Calculated properties

Crystal	Symmetry	Case	Theory	Remark	Result	measured
In1 N6 Sc5	Cmmm, #65	-	PBE	-	longest distance from In to its first shell of neighbours 2.358 Å	-
hexagonal-diamond Ge	P63/mmc, #194	-	LDA	-	bulk modulus 74 GPa	Ge (Fd-3m): bulk modulus = 77.2 GPa (isothermal)
Ga2 P1 Sb1	R3m, #160	-	RPBE	-	density of states within about 0.2 eV of the Fermi level 0.039 states/eV per atom	-
defect chalcopyrite CdGa2Se4	-	-	PBEsol	-	volume 25 Å³ per atom	volume = 25.28 Å³/atom (diffraction)
Ge2 S1 Se1	Pmc21, #26	under biaxial strain of +1.2% in the (001) plane	rev-vdW-DF2	-	longest distance from Ge to its first shell of neighbours 2.601 Å; strain normal to the (001) plane -0.478 %	-
In4 S1 Se1 Te2	P3m1, #156	under biaxial strain of -2% in the (0001) plane	PBE+D3(BJ)	-	calculated band gap 0.3 eV	-
TaSi4C5	P3m1	-	PET-OMat-S (machine-learned potential)	without LO-TO splitting	top optical phonon 848 cm⁻¹	-
Nb5Mo3	R32	-	PET-OMat-S (machine-learned potential)	without LO-TO splitting	top optical phonon 254 cm⁻¹	-
Co2 Cs2 K4 O5	P42/mnm, #136	-	PBE+U	-	net moment 0.0 μB per atom	-
β-CuCl	-	-	PBEsol	without LO-TO splitting	top optical phonon 274 cm⁻¹	CuCl (F-43m): highest zone-centre phonon = 166 cm⁻¹ (4.2 K, inelastic neutron scattering)
calcite-type VBO3	R-3c	-	PBEsol	-	volume 9 Å³ per atom	volume = 8.64 Å³/atom (diffraction)
SbFeO3	R3m	+4.5% uniaxial strain along [1-100]	PBE+U	-	net moment 1.0 μB per atom	-
Fe1 Li3 N2	Ibam, #72	+0.5% [010] uniaxial strain	PBEsol	-	lattice constant a 4.752 Å; lattice constant b 9.446 Å; lattice constant c 4.610 Å; density 3.360 g/cm³; mean distance to the nearest neighbour 1.976 Å; shortest distance from N to its first shell of neighbours 1.889 Å	Fe1 Li3 N2 (Ibam): a = 4.872, b = 9.677, c = 4.792 Å (powder, X-ray diffraction, on the paper's own axes)
S1 Se3 Zr2	P3m1, #156	-	MACE-MPA-0+D3(BJ) (machine-learned potential)	-	shear modulus (Hill average) 22.65 GPa; Young's modulus (Hill average) 55.71 GPa; elastic constant C11 116.0 GPa; elastic constant C12 18.79 GPa; elastic constant C13 7.57 GPa; elastic constant C33 44.78 GPa	-
TlGa2P3	I-4m2	-	PBE	-	volume 23 Å³ per atom	-
WMoO4	-	sheet	LAK	-	calculated band gap 1.4 eV	-